HSE06 run on cadmium tin oxide CdSn4O5 (space group I-4m2, #119), lattice fixed to that of CdZn4O5 finished: DOS within ~0.2 eV of E_F = 0.174 states/eV per atom
HSE06 run on magnesium titanium nitride MgTiN2 (space group I4_1/amd, #141), lattice fixed to that of MgTaN2 (remark: without LO-TO splitting) finished: maximum zone-center phonon frequency (no LO-TO splitting) = 581 cm^-1
PBEsol+D3(BJ) run on sodium gallium telluride NaGaTe2 (space group P-4m2, #115) finished: atomic volume = 32.2 Å^3/atom
r2SCAN+D3(BJ) run on Hf2SnS2Se4 (space group P3m1, #156), -2% [11-20] uniaxial strain finished: strain energy E_s = 3.914 meV atom⁻¹, applied uniaxial stress (σ > 0 for tension) = -2.597 GPa
HSE06 run on Pt-Cd compound Pt3Cd (space group P4/mmm, #123) finished: θ_D from the mean sound velocity = 247.6 K
r2SCAN run on cesium iridium telluride CsIrTe2 (space group R-3m, #166), +1.5% [0001] uniaxial strain finished: average Poisson strain = -0.272 %
HSEsol run on Pd-Au-Zn compound PdAuZn (space group Cm, #8), -2.25% biaxial strain in (001), no Poisson relaxation finished: DOS within ~0.2 eV of E_F = 0.180 states/eV per atom, strain energy E_s = 18.95 meV atom⁻¹, mean in-plane stress σ_∥ (positive = tensile) = -9.597 GPa
BLYP run on Ti2N (space group R-3m) finished: heat of formation = -1.38 eV atom⁻¹ [experimental value: Ti2N (P42/mnm): formation enthalpy -397.4 kJ/mol (handbook value quoted as experimental)]
SCAN run on Ag2CdSiS2Se2 (space group Fmm2, #42) (remark: doubtful: it includes the strain energy of another functional's geometry) finished: heat of formation = -0.47 eV atom⁻¹
r2SCAN+D3(BJ) run on Ca6HfSe5S3 (space group Fmm2, #42) finished: hole eff. mass (directional harmonic avg.) = 0.552 m₀, maximum zone-centre vibrational frequency of the computational cell = 288.3 cm^-1
vdW-DF3-opt1 run on Mg2CdZnTeSe3 (space group Pmm2, #25) finished: heat of formation = -0.85 eV atom⁻¹
PBEsol run on ordered PbGe0.5Si0.5 (space group P3m1, #156) (remark: without LO-TO splitting) finished: maximum zone-center phonon frequency (no LO-TO splitting) = 430 cm^-1
r2SCAN run on ordered Ba0.2Ca0.8Te (space group C2/m, #12) finished: atomic volume = 34.7 Å^3/atom
r2SCAN run on LaHS2 (space group P2_1/m, #11), -1% [100] uniaxial strain finished: atomic volume = 22.3 Å^3/atom
r2SCAN run on calcium tin oxide Ca2SnO4 (space group Pbam, #55), (001) biaxial strain, ε = -1.5% finished: atomic volume = 12.7 Å^3/atom [experimental value: unstrained Ca2SnO4 (Pbam): volume 13.02 Å³/atom (diffraction)]
GW (G0W0 from r2SCAN) run on MgTe (space group P42/mnm), at 2 GPa finished: calculated VBM–CBM gap = 4.10 eV [experimental value: MgTe (phase not stated) at ambient pressure: band gap 3.5 eV (approximate)]